Simulation summary

Crystal  Symmetry  System  Theory  Remark  Result  experiment
AgAlS<sub>2</sub> (silver aluminum sulfide)  #166  -  PBEsol  -  mean atomic volume 19.3 Å³ per atom  AgAlS2 (P3m1): volume 18.14 Å³/atom (diffraction)
KMgBN<sub>2</sub>  #119  -  PBEsol  -  CBM effective mass 0.46 m_e  -
TaPdAl  I4mm  -  RPA@r2SCAN  -  enthalpy of formation -0.55 eV atom⁻¹  -
InGaAl2SbAs3  Cm  -  MACE-MPA-0 (machine-learned potential)  -  compression modulus 60 GPa  -
ScBa<sub>2</sub>TaO<sub>6</sub> (scandium barium tantalum oxide)  #38  -  r²SCAN  without LO-TO splitting  top zone-centre optical mode 754 1/cm  -
PbSnSSe  #10  +0.8% equibiaxial strain in (010)  HSE06  -  mean atomic volume 27.4 Å³ per atom  -
Ca<sub>4</sub>BiTe<sub>2</sub>Br  #139  -  PBEsol  -  direction-averaged hole mass m<sub>h</sub> (harmonic mean) 0.399 m_e; G<sub>H</sub> 22.20 GPa; Hill-averaged Young's modulus 55.16 GPa; C11 88.64 GPa; C12 12.85 GPa  -
ordered CdS<sub>0.6</sub>Te<sub>0.4</sub>  #119  -  PET-MAD-S 1.6 (machine-learned potential)  -  C44 21.68 GPa; ν (Hill average) 0.360; polycrystalline longitudinal sound velocity 3.658 km/s; aggregate shear-wave velocity V<sub>S</sub> 1.711 km/s; Debye temperature derived from elastic moduli 186.7 K  -